Simulation summary

cubic AlAs (F-43m), same cell size and shape as AlP
functional: DFT-PBEsol
static dielectric constant: 10.7
experimental value: unstrained AlAs (zincblende, F-43m): static permittivity = 10.1 (298 K)

θ-TaN (P-6m2)
functional: DFT (LDA)
electronic DOS in a window of about ±0.2 eV centered on the Fermi energy: 0.039 states/eV per atom

trigonal LaAl2As2 (P-3m1)
functional: DFT-PBEsol
formation energy per atom: -0.57 eV/atom

diamond-cubic Ge
functional: DFT-PBE
cell volume per atom: 23.8 Å^3/atom
experimental value: volume = 22.64 Å³/atom (298 K, diffraction)

BaMg2Bi2 (P-3m1)
functional: DFT-PBEsol
theoretical min. direct gap: 0.576 eV

trigonal Ni2Ga3 (P-3m1), -1% (0001) biaxial strain
functional: DFT-PBE
electronic DOS in a window of about ±0.2 eV centered on the Fermi energy: 0.273 states/eV per atom

tetragonal Sc2SeN (P4/mmm)
functional: DFT (LDA)
remark: doubtful: it includes the strain energy of another functional's geometry
enthalpy of mixing ΔH_mix from the Fm-3m end members ScSe and ScN: 519.3 meV per atom

trigonal ordered AlP0.5As0.5 (P3m1), +1.2% (0001) biaxial strain
functional: DFT-HSE06
theoretical band gap: 2.42 eV

trigonal ordered Sn0.25Si0.75 (P3m1)
functional: DFT-r2SCAN
lattice parameter a: 4.025 Å
c: 6.687 Å
ρ: 3.592 g/cc
average nearest-neighbor distance: 2.421 Å
minimum first-shell distance around Si: 2.362 Å
d_max from Si to its first coordination shell: 2.606 Å

trigonal GaBNP (P3m1), +2.4% (0001) biaxial strain
functional: TPSS
hole effective mass m_h* harmonically averaged over directions: 0.375 m_0
strain energy: 15.78 meV per atom
average in-plane stress (tensile positive): 8.816 GPa

Al2PSb (P-4m2), -0.75% uniaxial strain along [001]
functional: WC
electron band mass: 0.20 m_0

cubic Li2O (Fm-3m), under an applied pressure of 10 GPa
functional: DFT (LDA)
cell volume per atom: 6.9 Å^3/atom
experimental value: Li2O (Fm-3m) at ambient pressure: volume = 8.23 Å³/atom (diffraction)